First-principles data

[r2SCAN] Ge1 H2 Tb1 (space group Cmcm, orthorhombic) (remark: 4f moments left out): magnetic moment = 0.00 μB/atom
[r2SCAN] LiScPt (space group Cmcm): resistivity at 300 K = 36.5 μΩ cm
[r2SCAN] Cu2 Se3 Ti1 (space group Pmmn, orthorhombic): density = 5.04 g/cm³, energy above competing phases = 8 meV/atom, cohesive energy = 4.10 eV/atom
[r2SCAN] TiGeO4 (space group Pmmm): volume = 9.9 Å³/atom
[r²SCAN, for the best-conducting or the mean polarisation] Bi1 Pd3 Te2 (space group P6_3/mmc, hexagonal), wavelength: 1000, thickness: 10 (remark: above a zero of ε1 at 4.27 eV that is too damped to count): energy of the lowest plasmon for the best-conducting or the mean polarisation = 16.32 eV
[HSE06 with spin-orbit coupling where it matters, averaged at 300 K, over all directions] Sr1 Te2 Tl2 (space group R-3m, rhombohedral), carriers: both: mean hole mass in HSE06 = 0.28 mₑ
[r2SCAN] Cr6 Ge4 Ho1 (space group C2, monoclinic) (remark: 4f moments left out; the magnetic order is undecided): largest atomic moment = 3.14 μB, magnetisation = 0.00 T, size of the spin polarisation at Fermi level = 0.00 %, lead of parallel spins over the best other order = -240.4 meV per magnetic atom
[an index that was given by hand] AgCdAlTeSe2 (space group C2221), gap: HSE06, wavelength: 248, period: 100, width: 30, height: 150 (remark: with an index that was given by hand): wire-grid extinction ratio at 248 nm = 52.7 dB, wire-grid transmittance at 248 nm = 41 %, film's refractive index n at 248 nm = 2.74, film's extinction coefficient k at 248 nm = 1.54
[r²SCANh] Au2 Ca1 O4 (space group I4_1/a, tetragonal): volume = 12.9 Å³/atom [expt.: volume 12.86 Å³/atom (diffraction)]
[r²SCAN, harmonic] LiHf2Ta3P6 (space group P63/mcm): lowest optical phonon at Γ (negative if imaginary) by r2SCAN = 49 cm⁻¹, highest phonon at Γ without the LO shift by r2SCAN = 405 cm⁻¹, lowest phonon among the waves that double the cell (negative if imaginary) by r2SCAN = 39 cm⁻¹, most imaginary phonon (negative, or 0 if there is none) by r2SCAN = 0 cm⁻¹, top of the phonon spectrum by r2SCAN = 406 cm⁻¹, mean phonon frequency by r2SCAN = 237 cm⁻¹
[r²SCANh] Ag1 La1 O6 Ti2 (space group R32, rhombohedral): calculated band gap = 2.66 eV
[r2SCAN] Ge1 Mo6 Ru1 (space group Pm-3, cubic): density = 10.26 g/cm³, energy above competing phases = 57 meV/atom, cohesive energy = 5.52 eV/atom, states at Fermi level = 1.00 per eV per atom
[Boltzmann equation in PET-MAD, on a structure that the potential relaxed and DFT didn't] In10 Sn3 Te19 Tl2 (space group C2, monoclinic), temperature: 300: mean lattice thermal conductivity at 300 K by the Boltzmann equation in a learned potential = 0.21 W/(m K), lattice thermal conductivity in its best direction at 300 K by the Boltzmann equation in a learned potential = 0.24 W/(m K), lattice thermal conductivity in its worst direction at 300 K by the Boltzmann equation in a learned potential = 0.17 W/(m K), ratio of the best direction's lattice thermal conductivity to the worst's at 300 K by the Boltzmann equation in a learned potential = 1.40, mean lattice thermal conductivity with one isotope of each element at 300 K by the Boltzmann equation in a learned potential = 0.21 W/(m K), mean width of the phonons, as a share of their frequency, at 300 K by the Boltzmann equation in a learned potential = 3.37 %
[HSE06] Be1 Cu2 Se4 Si1 (space group I-42m, tetragonal): calculated band gap = 1.70 eV
[r²SCAN with the coupling to phonons] ScMo2C2H (space group P-3m1, trigonal), spin-orbit: if heavy: Sommerfeld coefficient γ in r2SCAN, with any correction for spin-orbit coupling = 10.34 mJ/(mol K²)
[HSE06] Cd1 Cu2 O4 (space group I4_1/a, tetragonal): calculated band gap = 1.76 eV
[r²SCAN+U] F4 Na1 U1 (space group P3, trigonal): bulk modulus = 66 GPa
[rev-vdW-DF2] Ge2 Pd1 Rb6 S8 (space group C2/m, monoclinic): magnetic moment = 0.00 μB/atom
[r2SCAN] Hf3 Os2 Ru1 (space group Cmmm, orthorhombic): formation energy = -0.83 eV/atom
[r²SCAN+rVV10] cesium tetrabromozincate (space group Pnma, orthorhombic), window: 120 400: strongest Raman line between 120 and 400 cm⁻¹ = 181 cm⁻¹, scattering efficiency of the strongest Raman line between 120 and 400 cm⁻¹ = 85.8 10⁻⁹ per cm and steradian, scattering efficiency of all the Raman lines between 120 and 400 cm⁻¹, longitudinal ones aside = 101.6 10⁻⁹ per cm and steradian, share of the strongest Raman line between 120 and 400 cm⁻¹ in the spectrum's area = 29 %, highest vibration at Γ, without the longitudinal shift = 231 cm⁻¹
[r2SCAN] Co1 Se1 Ti1 (space group R3m, rhombohedral): density = 6.83 g/cm³, energy above competing phases = 433 meV/atom, cohesive energy = 4.41 eV/atom, states at Fermi level = 0.27 per eV per atom
[a photodiode's simulation (drift-diffusion, with HSE06's gap and AMSET on r²SCAN's bands)] Mg1 P2 Sn1 (space group P4_12_12, tetragonal), wavelength: 470, thickness: 500, diameter: 20, bias: 1.2, gap: HSE06, bands: semilocal: quantum efficiency at 470 nm = 100 %, saturation current density = 6152.5 A/cm²
[r²SCAN+D4] Y5N3F4 (space group R-3m): density = 5.56 g/cm³, energy above competing phases = 50 meV/atom, states at Fermi level = 0.18 per eV per atom
[r2SCAN] Mo1 N1 W1 (space group P4/nmm, tetragonal): formation energy = -0.28 eV/atom